PBE predicts that ScGaN2 (Fd-3m) has a computed bandgap of 1.38 eV.
PBE predicts that rock-salt AgF (Fm-3m) (+2.25% biaxial strain in the (001) plane, other dimensions held) has a computed bandgap of 0.00 eV. As measured, unstrained AgF (rocksalt, Fm-3m) has a band gap of 2.8 eV (indirect).
PBE predicts that Cr₃C₂N (P-62m, #189) (under biaxial strain of -1.6% in the (0001) plane) (remark: doubtful) has a computed bandgap of 0.00 eV.
LDA predicts that ordered Hg₀.₂₅Cd₀.₇₅S (P3m1, #156) has a computed bandgap of 0.28 eV.
PBEsol+SOC predicts that LiRuGa₂ (Fm-3m, #225) has a computed bandgap of 0.00 eV.
PBE predicts that SnCl₄ (stannic chloride) (P2/c, #13) has a computed bandgap of 2.32 eV.
PBE predicts that Co₂RuSi (Fm-3m, #225) (constrained to the Co₂MnSi lattice) has a computed bandgap of 0.00 eV.
GW (G0W0@LDA) gives rutile GeO2 (P42/mnm) a computed bandgap of 3.72 eV. In the lab, GeO2 (P42/mnm) shows a band gap of 4.6 eV (rutile, single crystal, spectroscopic ellipsometry).
GFN1-xTB (tight binding) gives GeSi2N4 (Imma) (+0.8% biaxial strain in the (001) plane) a computed bandgap of 1.26 eV.
RPBE+D3 predicts that a two-dimensional crystal of As₂Se₃ (arsenic(III) selenide) has a computed bandgap of 0.70 eV.
PBEsol gives ZrTi₂GeO₈ (P2, #3) a computed bandgap of 2.62 eV.
PBEsol predicts that LaMnRuSi₂ (I-4m2, #119) (uniaxial strain ∥ [100]: +1.5%) has a computed bandgap of 0.00 eV.
optB88-vdW predicts that Mn₂RuCoGe₂ (P-6m2, #187) has a computed bandgap of 0.00 eV.
GW (G0W0@PBE) predicts that Ca₂TiSiO₆ (P4/mmm, #123) has a computed bandgap of 3.80 eV.
HSE06 gives ordered Sn₀.₃₇₅Si₀.₆₂₅ (Cmm2, #35) a computed bandgap of 0.34 eV.
HSE06@PBE predicts that ZrSn4S10 (P-3m1) (+1.6% biaxial strain in the (0001) plane, other dimensions held) has a computed bandgap of 1.89 eV.